{"compound": "Ni2PdTa", "space_group": "No. 59", "method": "r2SCAN meta-GGA", "volume [Å³/atom]": 13.2}
{"compound": "CoGeMn", "space_group": "No. 107", "method": "DFT (PBEsol)", "density of electronic states g(E) within roughly 0.2 eV on either side of the Fermi level [states/eV per atom]": 0.752, "average Fermi velocity [10⁵ m/s]": 2.748, "spin polarization near the Fermi level [%]": -15.14, "shear modulus (VRH average) [GPa]": 58.46, "C12 [GPa]": 112.0, "C13 [GPa]": 164.2}
{"compound": "SnCdSe2", "space_group": "P4/mmm", "method": "DFT-LDA", "computed band gap [eV]": 0.00}
{"compound": "OZr3", "space_group": "No. 182", "system": "+3% biaxial strain in the (11-20) plane", "method": "PET-MAD-S 1.6 (machine-learned potential)", "volume [Å³/atom]": 18.6, "expt.": "unstrained OZr3 (R-3c): volume 17.83 Å³/atom (diffraction)"}
{"compound": "dicobalt nitride", "space_group": "No. 136", "method": "r2SCAN meta-GGA", "optical reflectivity at a wavelength of 589 nm [%]": 60.83, "RI at 589 nm": 3.826}
{"compound": "GeSb2Te4", "system": "sheet, +1% uniaxial strain along a shortest lattice vector", "method": "HSE06@PBE", "remark": "doubtful", "electron affinity [eV]": 4.53}
{"compound": "Cd5S2Se3", "space_group": "No. 139", "system": "-1.2% uniaxial strain along [001]", "method": "r2SCAN meta-GGA", "unit-cell edge length a [angstrom]": 3.980, "lattice constant c [angstrom]": 27.62, "mass per unit volume [g/cc]": 6.551, "average nearest-neighbor distance [angstrom]": 2.714, "min. Cd–1NN distance [angstrom]": 2.636, "d_max from Cd to its first coordination shell [angstrom]": 2.860}
{"compound": "CH7N7O4", "space_group": "No. 7", "system": "-0.75% biaxial strain in the (001) plane", "method": "r2SCAN+D4", "volume [Å³/atom]": 8.9, "expt.": "unstrained CH7N7O4 (Pc): volume 9.59 Å³/atom (293 K, diffraction)"}